Simulation summary

Q: What does r2SCAN+rVV10 give for SrIn2As2 (#194)?
A: The volume is 28.1 Å³/atom.

Q: What does HSE06 hybrid DFT give for Zr2SnC MAX phase (#194)?
A: The elastic constant C33 is 244 GPa, the elastic constant C44 is 98.4 GPa and the elastic constant C66 is 90.3 GPa.

Q: What does r2SCANh give for cementite (Fe3C) (#62)?
A: The lattice constant a is 5.240 Å, the lattice constant b is 6.456 Å and the lattice constant c is 4.729 Å.
Experimentally, it has a = 5.084, b = 6.75, c = 4.515 Å (220 K, diffraction, on the paper's own axes).

Task: estimate the DFT (PBE) result for bromellite (BeO).
Answer: elastic constant C33 462 GPa, elastic constant C44 137 GPa and elastic constant C66 156 GPa
Experiment gives it a C33 of 491.6 GPa (wurtzite, single crystal, 298 K, adiabatic), a C44 of 153 GPa (bromellite) and a C66 of 167 GPa (from X-ray data).

Q: What does DFT (PBEsol) give for LaPd2As2 (#139)?
A: The energy of formation is -0.94 eV/atom.

Q: What does RPBE give for VOCl (#59) (remark: it relaxed far from the starting structure)?
A: The calculated band gap is 0.00 eV.
Experiment gives it a band gap of 2.0 eV (orthorhombic layered oxyhalide (FeOCl type), optical absorption).

Q: What does HSE06+D3 give for scheelite-type CaMoO4?
A: The lattice constant a is 5.181 Å and the lattice constant c is 11.296 Å.
As measured, CaMoO4 (I41/a) has a = 5.226, c = 11.43 Å (scheelite, 298 K, X-ray diffraction).

Q: What does B3LYP give for ScMn2 Laves phase?
A: The spin moment of Mn is 3.91 μB.

Task: estimate the revTPSS result for A15 Nb3Al.
Answer: volume 17.1 Å³/atom

Task: estimate the PBEsol+U, on the crystal relaxed again in that, with a U of 3.32 eV on Co result for cubic Co3O4 (remark: the highest polar mode's).
Answer: TO phonon at Γ 665 cm⁻¹

Q: What does HISS give for rock-salt CsF (Fm-3m) (on the r2SCAN structure)?
A: The calculated band gap is 8.19 eV.
Experimentally, it has a band gap of 10.0 eV.

Q: What does r2SCANh give for LiFePO4 (#62)?
A: The calculated least direct gap is 3.06 eV.

Q: What does PBE0 give for cubic Dy2O3?
A: The energy of formation is -3.74 eV/atom.
As measured, Dy2O3 (Ia-3) has a formation enthalpy of -1863 kJ/mol (C-type, 298.15 K).

Q: What does r2SCAN-L give for paraguanajuatite (Bi2Se3)?
A: The calculated least direct gap is 0.76 eV.
Measurements on it find a band gap of 0.27 eV (tetradymite, 298 K).

Q: What does HSE06 hybrid DFT give for wurtzite GaN (#186) (using the r²SCAN-relaxed structure)?
A: The calculated band gap is 3.20 eV.
In experiments on GaN (P63mc), the band gap is 3.45 eV (298 K, direct).

Q: What does vdW-DF2 give for SmBiW2O9 (#62)?
A: The volume is 15.2 Å³/atom.
In experiments on it, the volume is 14.09 Å³/atom (293 K, diffraction).

Task: estimate the vdW-DF-cx result for rock-salt LiBr.
Answer: lattice constant a 5.449 Å
In the lab, it shows a = 5.489 Å (X-ray diffraction).

Q: What does PBE0 give for wurtzite AlN (using the r²SCAN-relaxed structure)?
A: The calculated band gap is 6.33 eV.
As measured, it has a band gap of 6.02 eV (298 K, direct).

Q: What does an optimally tuned hybrid give for NaSmP2S6 (#14) (using the r²SCAN-relaxed structure) (remark: 4f levels left out)?
A: The calculated band gap is 4.47 eV.

Q: What does r2SCAN meta-GGA give for Re3B (#63)?
A: The lattice constant a is 2.896 Å, the lattice constant b is 9.333 Å and the lattice constant c is 7.283 Å.
In the lab, Re3B (Cmcm) shows a = 2.89, b = 9.313, c = 7.258 Å (diffraction, on the paper's own axes).

Q: What does B3LYP give for monoclinic Bi3FeMo2O12?
A: The lattice constant a is 17.118 Å, the lattice constant b is 11.946 Å, the lattice constant c is 5.348 Å and the cell angle β is 107.49 degrees.

Task: estimate the r2SCAN+rVV10 result for Tl4CdI6 (#128).
Answer: calculated band gap 2.32 eV
Experimentally, it has a band gap of 2.8 eV.

Task: estimate the PBE+D3 result for rock-salt AgBr (#225).
Answer: isotropic shear modulus 10.2 GPa, isotropic Young's modulus 28.6 GPa, isotropic Poisson's ratio 0.399, elastic constant C11 73.2 GPa, elastic constant C12 34.1 GPa and elastic constant C13 34.1 GPa
When it is measured, the shear modulus is 8.78 GPa (rock salt, single crystal, 300 K, Hill average of measured single-crystal constants, ultrasonic pulse), the Young's modulus is 24.7 GPa, the Poisson's ratio is 0.398 (rock salt, 298 K, Hill average of single-crystal constants, ultrasonic pulse), the C11 is 56.3 GPa (bromyrite, single crystal, 299 K) and the C12 is 33 GPa (single crystal, 293 K, ultrasonic).

Q: What does r2SCAN+U+rVV10 with independent particles and HSE06's gap, where absorption reaches 1 per μm give for double perovskite Cs2NaFeCl6 (at the r2SCAN+U+rVV10 geometry)?
A: The calculated optical gap is 3.28 eV.
Experiment gives it a band gap of 2.07 eV.